Calculated properties

1. TaNbVN3 in P3m1, No. 156, +2% [1-100] uniaxial strain, lateral dimensions fixed: LDA average distance from each atom to its closest neighbor 2.145 Å, shortest V–X distance (X in the first shell) 2.094 Å, largest V–ligand distance in the first coordination shell 2.121 Å
2. beta-InSe: LDA GH 16.53 GPa, aggregate Young's modulus Y (VRH) 42.74 GPa, C11 70.49 GPa, C12 25.51 GPa, C13 18.18 GPa
3. Ba2LuAg3O6 in P4/mmm: PBEsol (remark: doubtful) electronic density of states near the Fermi level (within about 0.4 eV) 0.114 states/eV per atom
4. Ga3SbS4 in I4/mmm, No. 139, (001) biaxial strain, ε∥ = -4.5%, ε⊥ = 0: r2SCAN E(ε) − E(0) 48.50 meV per atom, average of the two in-plane principal stresses (tension taken as positive) -9.716 GPa
5. TaVO5 in Cmcm, No. 63: r2SCAN E_f -2.6 eV atom⁻¹
6. B5P3N2 in R3m, No. 160: GFN1-xTB (tight binding) average electron effective mass 0.56 m₀
7. WMoO6 in P4cc, No. 103: MACE-MPA-0 (machine-learned potential) (remark: without LO-TO splitting) top zone-centre optical mode 994 cm-1
8. GeSi2O6 in C222, +1.2% biaxial strain in the (100) plane: PBEsol (remark: doubtful) orientationally averaged effective hole mass (harmonic average) 2.761 m₀
9. Ga2SeS in P-3m1, No. 164: PBE+D3(BJ) E_f -0.6 eV atom⁻¹
10. L10 NiPd in P4/mmm, +1.2% shear strain between [100] and [001]: MEAM (force field) E(ε) − E(0) 0.543 meV per atom, shear stress 1.105 GPa
11. BaCaCd2O4 in P4/mmm, No. 123: PBEsol (remark: doubtful: it includes the strain energy of another functional's geometry) E_f -1.9 eV atom⁻¹
12. Mn6IrCoN2 in Fm-3m, No. 225: PBE V/N 11 Å³/atom
13. V4AlS8 in F-43m: r2SCAN net magnetization 0.4 μB/atom
14. Pb2SSe in C2/m, No. 12: revPBE V/N 30 Å³/atom
15. SnZnSSe, nanosheet, uniaxially strained in-plane by +2%, normal to a shortest lattice vector: PBEsol E(ε) − E(0) 0.228 meV per atom, uniaxial stress as force per unit width (positive for tension) 0.117 N/m
16. BaSr2Ti3O9 in P4/mmm, No. 123: AM05 calculated bandgap energy 1.8 eV
17. HfTi3O8 in Cm, No. 8, (001)-plane biaxial strain: -3.6%: PBEsol largest Ti–ligand distance in the first coordination shell 2.119 Å, ε⊥ (normal to the (001) plane) 3.635 %
18. cubic GeSe: PBEsol V/N 21 Å³/atom; vs lab value: GeSe (Pnma): volume = 22.57 Å³/atom (diffraction)
19. Na4NiO3 in Cc, No. 9: PBE+U E_f -1.4 eV atom⁻¹
20. BaTi2SnO6 in P4/mmm, No. 123: SCAN (remark: doubtful) orientationally averaged effective hole mass (harmonic average) 0.865 m₀
21. Hf2GeSiO8 in I-4, No. 82, (100) biaxial strain, ε∥ = +2%, ε⊥ = 0: PBE orientationally averaged effective hole mass (harmonic average) 1.473 m₀, average of the two in-plane principal stresses (tension taken as positive) 9.028 GPa
22. BeZnO2 in I-42d, No. 122: PBEsol orientationally averaged effective hole mass (harmonic average) 1.023 m₀
23. PbSnSTe in C2/m, No. 12, uniaxial strain ∥ [010]: -1%: LDA E(ε) − E(0) 0.508 meV per atom, uniaxial stress (+ tensile, − compressive) -0.581 GPa
24. BiRu2AsO6 in R3, No. 146, (0001)-plane biaxial strain: +0.5%: PBEsol unit-cell parameter a 5.654 Å, c 12.57 Å, crystal density 8.335 g/cc, average distance from each atom to its closest neighbor 2.037 Å, shortest As–X distance (X in the first shell) 2.000 Å, largest As–ligand distance in the first coordination shell 2.000 Å